{"compound": "ordered Mg0.75Zn0.25O", "space_group": "P3m1, trigonal", "system": "biaxially strained by +1.5% in the (11-20) plane", "method": "DFT-PBEsol", "lattice constant a [Å]": 3.309, "lattice constant c [Å]": 10.34, "density [g/cm³]": 3.480, "mean distance to the nearest neighbour [Å]": 1.983, "shortest distance from O to its first shell of neighbours [Å]": 1.974, "longest distance from O to its first shell of neighbours [Å]": 2.007}
{"compound": "HfNb2N3", "space_group": "I4/mmm, tetragonal", "system": "biaxially strained by +1.5% in the (110) plane", "method": "DFT-PBEsol", "density of states within about 0.2 eV of the Fermi level [states/eV per atom]": 0.417, "energy relative to the unstrained cell [meV/atom]": 9.522, "mean in-plane stress, positive in tension [GPa]": 9.376}
{"compound": "FePd", "space_group": "R-3m, rhombohedral", "system": "biaxially strained by -2% in the (0001) plane", "method": "DFT-PBE", "density of states within about 0.2 eV of the Fermi level [states/eV per atom]": 0.752, "mean Fermi velocity [10⁵ m/s]": 4.273, "spin polarisation near the Fermi level [%]": -61.76, "largest spin moment on one atom [μB]": 2.877, "observed": "unstrained FePd (CuAu type, P4/mmm): ordered moment 2.9 μB (for Fe, ordered state)"}
{"compound": "CdMnTe2", "space_group": "Cm, monoclinic", "system": "ε_[010] = -1.5%, uniaxial", "method": "PW91", "computed band gap [eV]": 1.02, "observed": "unstrained CdMnTe2 (alloy, F-43m): band gap 2.2 eV (293 K, optical absorption edge)"}
{"compound": "ordered InGa0.5Al0.5O3", "space_group": "R3, rhombohedral", "system": "ε_[0001] = +2%, uniaxial", "method": "DFT-PBEsol", "electron effective mass [electron masses]": 0.23}
{"compound": "BaZrTi2O7", "space_group": "Imma, orthorhombic", "method": "rigid-ion Morse (force field)", "lowest optical phonon at the zone centre (negative if imaginary) [cm⁻¹]": 72.73}
{"compound": "Cu4BiAs3S4", "space_group": "Pm, monoclinic", "method": "PW91", "remark": "doubtful: the average over energy may be far from the value at the Fermi level itself, and can even change the other way", "density of states within about 0.4 eV of the Fermi level [states/eV per atom]": 0.124}
{"compound": "Fe2GaB2", "space_group": "P6_3/mmc, hexagonal", "method": "DFT-PBE", "largest spin moment on one atom [μB]": 1.230}